r2SCAN+D3(BJ) gives Zr2SnS2Se4 (space group P3m1) (+2.4% uniaxial strain along [11-20]) a mean ε_trans of -0.528 %.
PET-MAD-S 1.6 (machine-learned potential) gives zinc-blende CdS ((111) in-plane biaxial strain of +2%) an orientation-averaged phonon thermal conductivity at room temperature of 16.65 W/mK, a lattice thermal conductivity κ⊥ (normal to c) at room temperature of 16.86 W/mK, a c-axis phonon thermal conductivity κph at room temperature of 16.23 W/mK and a lattice thermal conductivity (κxx + κyy + κzz)/3 at room temperature with one isotope per element of 17.48 W/mK. Experimentally, unstrained CdS (P63mc) has a thermal conductivity of 20 W/(m K) (283 K, handbook value). Experimentally, unstrained CdS (greenockite, P63mc) has a thermal conductivity of 14 W/(m K) (in the basal plane) and a thermal conductivity of 16 W/(m K) (along c).
DFT (PBEsol) predicts that Hf2N6TaV3 (space group R32) (cell parameters taken from Hf2TaNb3N6) has a D(E) averaged from about 0.4 eV below to about 0.4 eV above EF of 0.489 states/eV per atom.
DFT (r2SCAN) gives B8Lu3Sc (space group P6/mmm) a D(E) averaged from about 0.4 eV below to about 0.4 eV above EF of 0.262 states/eV per atom.
PET-OMAD-S (machine-learned potential) gives AsBaCu (space group P-6m2) (remark: without LO-TO splitting) a highest Γ-point phonon frequency of 185 1/cm.
DFT (r2SCAN) predicts that AgAu2In6Ni3 (space group R-3) has a V/N of 19.7 Å³/atom.
hybrid DFT (HSE06) gives CGa2Mn2Y (space group P4/mmm) (-1% [100] uniaxial strain) a calculated E_gap of 0.00 eV.
MACE-MPA-0+D3(BJ) (machine-learned potential) gives KLi2Sb (space group R-3m) an enthalpy of formation of -0.56 eV per atom.
DFT (r2SCAN) predicts that Zr2PdAu (space group P4/mmm) has an elastic constant C44 of 64.34 GPa.
MEAM (force field) predicts that L10 PtV ((100) in-plane biaxial strain of +1.5%) has a lowest ω_opt(Γ) (< 0 if imaginary) of 165.7 1/cm.
DFT (PBEsol) gives ordered Zn2Sn0.5Si0.5O4 (space group F-43m) a static dielectric constant of 15.4.
DFT (r2SCAN) predicts that B4Mo3Zr (space group Pmm2) has a λep of 0.499 and an electron mean free path at room temperature of 5.729 nm.